Calculated properties

formula & symmetry & case & expt. & method & remark & result \\
\hline
Ga6PAs3Sb2 & P3m1, no. 156 & neutral Ga vacancy defect (site 2 of 6), 36-atom cell & - & DFT-PBE & - & mean outward NN displacement Δr around the defect -0.406 Å; maximum displacement of a host atom from its unrelaxed position 0.456 Å \\
cobalt & Fm-3m, no. 225 & - & Co (cubic close-packed (fcc), nanocrystalline, Fm-3m): ordered moment = 1.8 μB (film, 21.6 nm, for Co, 300 K, SQUID magnetometry) & DFT (LDA) & - & density of states within about 0.2 eV of the Fermi energy 1.121 states/eV per atom; mean carrier speed at the Fermi energy 3.889 10⁵ m/s; spin polarization near the Fermi level -73.54 %; maximum site-projected spin moment 1.660 Bohr magnetons \\
SnPtS2Se2 & P2/m & sheet, 2 layers & - & PBE+D3(BJ) & - & energy of cleavage 0.4 J m-2 \\
ZnCd2Cl6 & C2/m, no. 12 & - & - & PBE+D3(BJ) & - & average spacing between adjacent layers 5.857 Å \\
PtSeTe & P3m1, no. 156 & neutral Se vacancy defect, 27-atom cell, from the pure elements & - & rev-vdW-DF2 & - & defect formation enthalpy ΔH_f 1.9 eV \\
ordered W0.25Mo0.75 & Immm, no. 71 & (0 1 0) face, 4.4 Å film & - & DFT-r2SCAN & - & density of states within about 0.2 eV of the Fermi energy 0.996 states/eV per atom \\
BiSbSeTe2 & R3m, no. 160 & nanosheet, 1 layer & - & optB88-vdW & doubtful & CBM depth below vacuum 4.4 eV \\
gallium antimonide & - & (1 1 0) face, 6.5 Å film & ionisation energy = 4.76 eV (single crystal, (110) face, photoelectric threshold) & LAK & - & ionisation energy 4.6 eV \\
HfSeTe & - & nanosheet, under +2.4% of biaxial strain in its plane & - & DFT-r2SCAN & - & CBM depth below vacuum 4.9 eV \\
NaZnP & P4/nmm & (100) surface, 6.0 Å film & - & DFT-PBEsol & - & CBM depth below vacuum 3.4 eV \\
TaZrSi4 & F222, no. 22 & - & - & DFT-r2SCAN & - & density of states within about 0.4 eV of the Fermi energy 0.224 states/eV per atom \\
SiGe & Pmma & Bi substituting for Ge (next to 2 Ge and 2 Si), 1 in 16 & - & DFT-r2SCAN & doubtful: it includes the strain energy of another functional's geometry & substitution energy 1.7 eV \\
Ge2BiSb3Te8 & P1, no. 1 & Pb substitutional on Sb (next to 3 Sb and 3 Te), 1 in 6 & - & DFT-PBEsol & - & lattice parameter along the a axis 4.227 Å; b-axis length 7.351 Å; unit-cell edge length c 13.57 Å; average distance from the dopant site to its 6 nearest neighbors 3.171 Å; relative change in mean atomic volume 1.026 % \\
Nb3Ta2CN4 & I4/mmm, no. 139 & (1 1 0) face, 8.8 Å film & - & DFT-PBEsol & - & work function 3.4 eV \\
ordered PbSn2S1.5Se1.5 & Pm, no. 6 & neutral Se vacancy defect (site 3 of 3), 24-atom cell, from the pure elements & - & DFT-PBEsol & - & defect formation enthalpy ΔH_f 2.3 eV \\
GeSiO4 & C2221 & (110) surface, 5.1 Å film & - & DFT-PBE & - & average nearest-neighbor distance ⟨d_NN⟩ 1.679 Å; vertical distance between the film's topmost and bottommost nuclei 2.412 Å; shortest interatomic distance 1.644 Å \\
ordered Hf0.5Zr0.25Ti0.25O2 & C222, no. 21 & - & - & DFT-PBEsol & - & computed bandgap 3.0 eV \\
chromium diboride & - & (11-20)-oriented slab, about 7 Å thick, with W for the outermost Cr & - & DFT (LDA) & doubtful & work function 5.4 eV \\
zinc-blende boron arsenide & - & (1 1 0) face, 15.3 Å film & - & DFT-PBE & - & surface energy per unit area 1.5 J m-2 \\
copper thiochromite & Fd-3m, no. 227 & - & - & DFT (LDA) & doubtful: it includes the strain energy of another functional's geometry & formation energy per atom -0.7 eV/atom \\
CuSnO2 & P4mm, no. 99 & nanosheet, 3 layers & - & PBE+D3(BJ)+U & doubtful: the k-mesh, or the interpolation on it, may be too coarse & work function 5.2 eV \\
1T-titanium diselenide & - & nanosheet, 2 layers & - & DFT (LDA) & - & work function 5.6 eV \\
chalcopyrite cadmium tin arsenide & - & - & formation enthalpy = -60.7 kJ/mol & DFT-PBE & doubtful: it includes the strain energy of another functional's geometry & formation energy per atom -0.1 eV/atom \\
A15 Nb3Ga & Pm-3n & neutral Nb vacancy, 32-atom cell & - & DFT-PBEsol & - & density of states within about 0.4 eV of the Fermi energy 1.117 states/eV per atom \\